Computed values

Task: estimate the PET-OMat-S (machine-learned potential) result for ordered LaP0.2Sb0.8 in No. 139.
Answer: lowest zone-centre optic mode frequency (negative when imaginary) 32.05 cm-1

Q: What does rMS-RPBEl give for Y6Ga3O2 in No. 139?
A: The volume per atom is 23 Å³ per atom.

Task: estimate the r²SCAN result for Al4GaNP4 in No. 44 (under uniaxial strain of +2% in the [001] direction).
Answer: computed minimum vertical band gap 0.990 eV

Q: What does M05 give for La2Zr2O7 in No. 227?
A: The computed minimum vertical band gap is 6.830 eV.

Q: What does HSE give for SrCa3MgIn3 in No. 166 (R-3m configuration, 50% heteroatomic pairs)?
A: The computed energy band gap is 0.0 eV.

Experiment gives AgBiS2 (phase not stated) a formation enthalpy of -118.6 kJ/mol (298 K, EMF).
Task: estimate the HSE result for AgBiS2 in No. 160.
Answer: formation enthalpy -0.2 eV/atom

Task: estimate the PBEsol+DMFT result for CoNi3Se4 in P-43m.
Answer: largest persistent d-electron local moment in the paramagnet 0.490 μB, highest instantaneous on-site magnetic moment of the d electrons 1.567 μB and mass enhancement m*/m 1.480

Task: estimate the r²SCAN result for ordered LaPtSi0.5Ge1.5 in No. 38 (under uniaxial strain of +3% in the [001] direction).
Answer: volume per atom 21 Å³ per atom

Q: What does rSCAN give for Sr2RuAlO6 in Fm-3m (+2% biaxial strain in the (001) plane) (remark: not the ground state)?
A: The computed energy band gap is 0.5 eV.

Q: What does GGA-PBEsol give for Ba7As3N2 in I4/mmm?
A: The formation enthalpy is -0.9 eV/atom.

Q: What does EAM (force field) give for WAu4 in No. 87 (under uniaxial strain of +2% in the [100] direction)?
A: The volume per atom is 17 Å³ per atom.

Q: What does r²SCAN give for KNaZn3O4 in No. 8 (+2.25% (001) biaxial strain, out-of-plane dimension fixed) (remark: doubtful)?
A: The harmonic average of the effective mass of holes over crystal directions is 1.305 m0.

Q: What does r²SCAN give for V2PdAuS4 in No. 162?
A: The mass per unit volume is 6.776 g/cm^3, the ⟨dNN⟩ is 2.314 Å, the lattice constant a is 5.486 Å and the c is 15.05 Å.

Task: estimate the vdW-DF2 result for TaSn3S2Se6 in No. 156 (at 1.5 GPa).
Answer: mean density of states in a window of roughly ±0.4 eV centred on EF 0.218 states/eV per atom

In the lab, Co0.25Pd0.75 (alloy, Fm-3m) shows a magnetic anisotropy constant of 0.07 MJ/m³ (perpendicular film anisotropy Ku = MsHk/2, 50 nm sputtered film on MgO seed, nominal composition, approximate).
Q: What does GGA-PBEsol give for CoPd3 in No. 166 (at 15 GPa) (remark: doubtful)?
A: The MCA energy (positive for easy-axis anisotropy) is 0.177 meV per atom and the uniaxial magnetocrystalline anisotropy constant Ku (positive for easy axis) is 2.199 MJ/m³.

As measured, unstrained Sr2TiO4 (I4/mmm) has an electronic permittivity of 4.5 (powder, infrared reflectivity fit).
Q: What does GGA-PBEsol give for Ruddlesden-Popper Sr2TiO4 (under uniaxial strain of +1.5% in the [110] direction)?
A: The lowest zone-centre optic mode frequency (negative when imaginary) is 99.09 cm-1, the average high-frequency dielectric constant is 5.045 and the zero-frequency electronic refractive index (directional average) is 2.246.

Task: estimate the HSE result for CsTaCl6 in No. 216 (remark: doubtful).
Answer: lattice constant a 10.62 Å

Q: What does HSEsol give for SiGeO4 in I-4 (+1.8% shear strain between [100] and [001])?
A: The conduction-band effective mass is 0.53 m0.

Q: What does r²SCAN give for ordered In0.25Ga0.5Al0.25Sb in No. 40?
A: The volume per atom is 31 Å³ per atom.

Task: estimate the HSE result for ZrNiSi3 in Cmmm.
Answer: computed energy band gap 0.0 eV

Task: estimate the HSE result for W2CrMn in No. 225 (remark: doubtful: a missing or small moment may come from starting with too little spin, or none).
Answer: elastic stiffness c44 157.1 GPa

Q: What does r²SCAN give for LaNa2BiS4 in No. 2 (under uniaxial strain of -2% in the [001] direction)?
A: The lattice constant a is 8.223 Å, the unit-cell edge length b is 8.272 Å, the c is 8.992 Å, the mass per unit volume is 4.454 g/cm^3, the ⟨dNN⟩ is 2.844 Å and the shortest center-to-vertex distance in the Na coordination polyhedron is 2.845 Å.

Q: What does r²SCAN give for MgZrPdHg in F-43m?
A: The volume per atom is 19 Å³ per atom.

Q: What does HSE give for PbSnS2 in No. 38?
A: The conduction-band effective mass is 0.21 m0.

Task: estimate the optB88-vdW result for HfCuGa2 in No. 63 (at 4 GPa).
Answer: mean density of states in a window of roughly ±0.2 eV centred on EF 0.450 states/eV per atom

Task: estimate the r2SCAN+SOC result for U2W in No. 139.
Answer: mean density of states in a window of roughly ±0.2 eV centred on EF 2.165 states/eV per atom and mean Fermi velocity ⟨vF⟩ 2.134 10⁵ m/s

Task: estimate the r²SCAN result for AgSc2AsSe2 in No. 119.
Answer: mass per unit volume 4.285 g/cm^3, ⟨dNN⟩ 2.602 Å, lattice constant a 4.323 Å, c 17.86 Å and average Sc-site bond length (4 nearest neighbors) 2.610 Å

Task: estimate the LDA result for Cd6Cu in No. 148.
Answer: mean density of states in a window of roughly ±0.2 eV centred on EF 0.295 states/eV per atom

Q: What does GGA-PBEsol give for Pb4CdS5 in No. 79?
A: The θD from the mean sound velocity is 217.4 K.

Q: What does GGA-PBEsol give for Mg2PbZnTe4 in Cm?
A: The average Pb-site bond length (4 nearest neighbors) is 3.082 Å.

Q: What does EAM (force field) give for Ni2Co3Pd2 in No. 12?
A: The volume per atom is 12 Å³ per atom.

Task: estimate the r²SCAN result for Sc3Cu2Li in No. 123 (same cell size and shape as Sc3Cu2Zn).
Answer: mean density of states in a window of roughly ±0.2 eV centred on EF 0.706 states/eV per atom, Hill shear modulus 33.43 GPa, VRH-averaged elastic modulus E 87.23 GPa, elastic stiffness c11 118.2 GPa, elastic stiffness c12 68.63 GPa and elastic stiffness c13 56.46 GPa